Simulation summary

| Formula | Space group | Case | expt. | Method | Remark | Result |
|---|---|---|---|---|---|---|
| tetragonal La5Si3 (lanthanum silicide) | I4/mcm, no. 140 | - | - | revTPSS | - | net magnetic moment 0.00 μB per atom |
| Cu2O(SO4) | C2/m | - | ordered moment 0.86 μB (monoclinic dolerophanite, for Cu, 1.5 K, neutron powder diffraction) | LAK | - | spin moment of Cu 0.70 μB |
| D022 vanadium trialuminide | - | - | formation enthalpy -111 kJ/mol (at 298 K, by calorimetry) | rev-vdW-DF2 | - | formation energy -0.28 eV per atom |
| B1 zirconium nitride | - | - | volume 11.99 Å³/atom (diffraction) | DFT (PBE) | - | volume 12.1 Å³ per atom |
| argyrodite (Ag8GeS6) | - | - | formation enthalpy -310 kJ/mol (298 K, EMF) | revTPSS | it relaxed far from the starting structure | formation energy -0.07 eV per atom |
| spinel cadmium chromite | - | - | - | vdW-DF3-opt2 | - | formation energy -1.89 eV per atom |
| orthorhombic dicalcium ferrite | Pnma, no. 62 | - | - | RPBE | - | elastic constant C33 178 GPa; elastic constant C44 57.7 GPa; elastic constant C66 54.7 GPa |
| K2Hg(CN)4 | Fd-3m | - | a = 12.79 Å (H1_1 (spinel type), diffraction) | revPBE+D3 | - | lattice constant a 12.989 Å |
| perovskite KMgF3 | Pm-3m | - | - | r2SCANh | - | highest phonon at Γ with LO-TO splitting 572 cm⁻¹ |
| C15 GdFe2 | Fd-3m | - | formation enthalpy -35 kJ/mol (at 298 K, by solution calorimetry) | DFT (PBE) | - | formation energy -0.07 eV per atom |
| Ti5Ge3 | P63/mcm | - | a = 7.537, c = 5.223 Å (Mn5Si3 type, X-ray diffraction) | DFT (PBEsol) | - | lattice constant a 7.499 Å; lattice constant c 5.146 Å |
| brucite (magnesium hydroxide) | - | - | shear modulus 35.8 GPa (Brillouin elastic constants), C11 156.7 GPa (brucite, trigonal, single crystal, 300 K, Brillouin scattering), C12 44.4 GPa (brucite (CdI2-type, trigonal), single crystal, 300 K, Brillouin spectroscopy), C13 12 GPa (brucite, trigonal, single crystal, 300 K, Brillouin scattering) | r2SCAN meta-GGA | - | isotropic shear modulus 42.6 GPa; isotropic Young's modulus 102 GPa; isotropic Poisson's ratio 0.196; elastic constant C11 174 GPa; elastic constant C12 48.8 GPa; elastic constant C13 13.6 GPa |
| NaSc(SeO3)2 | Pnma | - | optical gap 5.5 eV (298 K, UV-vis diffuse reflectance) | HSEsol | - | calculated band gap 5.35 eV |
| cubic SrTiO3 | Pm-3m | - | volume 11.85 Å³/atom (diffraction) | vdW-DF-cx | - | volume 11.9 Å³ per atom |
| α-zirconium | P6_3/mmc, no. 194 | - | bulk modulus 94.9 GPa (hcp) | PET-MAD, Reuss's bound at 300 K, on a structure that the potential relaxed and DFT didn't | - | bulk modulus 82 GPa |
| marcasite ruthenium diphosphide | - | geometry optimized with r2SCAN | optical gap 1.0 eV (ceramic, 298 K, approximate, sintered, diffuse reflectance) | LAK | - | calculated band gap 0.76 eV |
| Ti2InC | P63/mmc | - | - | SCAN | - | volume 14.9 Å³ per atom |
| delafossite CoPdO2 | R-3m | - | - | DFT (PBEsol) | - | formation energy -0.91 eV per atom |
| ZnTe | F-43m | on the r2SCAN+rVV10 structure | band gap 2.26 eV | G0W0@PBE | - | calculated band gap 2.34 eV |
| mullite-type Mn2BiO5 | - | - | - | PBE+U | - | elastic constant C33 242 GPa; elastic constant C44 67.1 GPa; elastic constant C66 60.7 GPa |
| cubic cobalt(II,III) oxide | Fd-3m, no. 227 | - | a = 8.11 Å (spinel) | PBE0 | - | lattice constant a 8.054 Å |
| triclinic InTlP2Se6 | P-1, no. 2 | - | - | PBE0 | it relaxed far from the starting structure | lattice constant a 6.531 Å; lattice constant b 8.220 Å; lattice constant c 12.261 Å; cell angle α 103.41 degrees; cell angle β 94.30 degrees; cell angle γ 107.64 degrees |
| tetragonal cerium vanadate | I4_1/amd, no. 141 | - | bulk modulus 118.9 GPa (zircon, high-pressure powder XRD) | PBE0, Reuss's bound, as under hydrostatic pressure | - | bulk modulus 113 GPa |
| hexagonal Ti2AlN (titanium aluminum nitride) | P6_3/mmc, no. 194 | - | Debye temperature 692 K (211 MAX phase, calorimetric) | r2SCAN0 | - | Debye temperature 803 K |
| hexagonal Bi3TeO9B | P6_3, no. 173 | - | a = 8.751, c = 5.898 Å (293 K, diffraction) | r2SCAN meta-GGA | - | lattice constant a 8.796 Å; lattice constant c 5.865 Å |
| A15 V3Si | Pm-3n | - | Young's modulus 213 GPa (ultrasonic), Poisson's ratio 0.298, C11 233.6 GPa (A15, single crystal, 77 K), C12 120.9 GPa (A15, single crystal, 298 K) | PBE+D3 | - | isotropic shear modulus 58.8 GPa; isotropic Young's modulus 161 GPa; isotropic Poisson's ratio 0.374; elastic constant C11 266 GPa; elastic constant C12 188 GPa; elastic constant C13 188 GPa |
| alpha-zinc phosphide | P4_2/nmc, no. 137 | - | band gap 1.5 eV | r2SCANh | - | calculated least direct gap 1.21 eV |
| orthorhombic antimony selenoiodide | Pnma, no. 62 | after r2SCAN+rVV10 structural relaxation | band gap 1.7 eV | HSE06 with spin-orbit coupling | - | calculated band gap 1.81 eV |
| orthorhombic CsLu7S11 (cesium lutetium sulfide) | Cmce, no. 64 | - | volume 25.13 Å³/atom (293 K, diffraction) | rVV10 | - | volume 25.6 Å³ per atom |
| YMnO3 | P63cm | - | optical gap 1.28 eV (hexagonal, single crystal, 298 K, absorption edge) | r2SCAN meta-GGA | - | calculated least direct gap 0.99 eV |
| Na2SrGeS4 | R3c | - | band gap 3.8 eV (powder, optical absorption edge) | HSE06 hybrid DFT | - | calculated band gap 3.82 eV |
| rock-salt barium oxide | - | - | zone-centre LO phonon 440 cm⁻¹ | HSE06 hybrid DFT | - | highest phonon at Γ with LO-TO splitting 409 cm⁻¹; LO phonon at Γ 409 cm⁻¹ |